First-principles data

[r²SCAN] Sr3Pd4Sn4 [Immm, #71]: volume = 25.9 Å³ per atom
[r²SCAN] Sr3Au3Al2 [Cmcm, #63]: volume = 25.8 Å³ per atom
[r2SCAN+rVV10] SrLaCuSeS2 [Cmcm, #63]: volume = 24.8 Å³ per atom
[r²SCAN] CsBa2(N3)5 [Pnma, #62]: volume = 17.5 Å³ per atom [expt.: volume = 17.44 Å³/atom (diffraction)]
[r²SCAN] ZnAu2F8 [P4/mcc, #124]: volume = 14.2 Å³ per atom [expt.: ZnAu2F8 (P21/c): volume = 14.07 Å³/atom (diffraction)]
[r²SCAN] LiMgPb2 [P4/mmm]: volume = 24.1 Å³ per atom
[r²SCAN] TaAl2 [Pnma, #62]: volume = 16.0 Å³ per atom
[r²SCAN] ordered Ta0.5Nb0.5Ni7 [P4/mmm, #123]: volume = 11.3 Å³ per atom
[r²SCAN] Sc6CO2N2 [C2/m, #12]: volume = 12.7 Å³ per atom
[r2SCAN+rVV10] AgBiSnTe3 [P21/m]: volume = 30.8 Å³ per atom
[r²SCAN] Hf4NbC5 [I4/m]: volume = 12.2 Å³ per atom
[r2SCAN+rVV10] P4S3I2 [I-42d, #122]: volume = 28.6 Å³ per atom [expt.: P4S3I2 (P-1): volume = 29.18 Å³/atom (diffraction)]
[r²SCAN] Sr2Pt4InGa3 [P-4m2, #115]: volume = 20.6 Å³ per atom
[r²SCAN] CoSn3 [I41/acd, #142]: volume = 21.0 Å³ per atom
[r²SCAN] CsV3O6(TeO3)2 [P63]: volume = 14.5 Å³ per atom
[r2SCAN+rVV10] SbHSF10 [P21/c, #14]: volume = 12.8 Å³ per atom [expt.: volume = 13.96 Å³/atom (130 K, diffraction)]
[r²SCAN] ordered Ag2Te0.5Se0.5 [C2/c, #15]: volume = 22.2 Å³ per atom
[r²SCAN] Sr2MgPt4Sb3 [P-4m2, #115]: volume = 22.7 Å³ per atom
[r²SCAN] Cu13Ga2 [P-1, #2]: volume = 11.8 Å³ per atom
[r²SCAN] TaWZn4 [F-43m, #216]: volume = 14.0 Å³ per atom
[r²SCAN] Nb4C2AsP [P-6m2, #187]: volume = 14.0 Å³ per atom
[r²SCAN] Sc2Pd3Au3 [R32, #155]: volume = 17.3 Å³ per atom
[r2SCAN+U+rVV10] Li2MnI5 [Cm, #8]: volume = 34.1 Å³ per atom
[r²SCAN] PtAlGe [F-43m, #216]: volume = 17.3 Å³ per atom
[r2SCAN+rVV10] C9H18ClN [P21, #4]: volume = 8.1 Å³ per atom
[r²SCAN] SrIn2Sn [P21/m, #11]: volume = 31.2 Å³ per atom
[r2SCAN+rVV10] Ba3PdAs [P21/c, #14]: volume = 36.2 Å³ per atom
[r²SCAN] LaScGa [Pnma, #62]: volume = 26.1 Å³ per atom
[r²SCAN] ZrFe5Si3 [P4/mmm, #123]: volume = 13.0 Å³ per atom
[r2SCAN+rVV10] KTlGeSe3 [C2/m, #12]: volume = 30.1 Å³ per atom
[r2SCAN+rVV10] Y3SbS [Cmcm, #63]: volume = 25.6 Å³ per atom
[r²SCAN] Ca3Ga2Sn2 [C2/m, #12]: volume = 27.0 Å³ per atom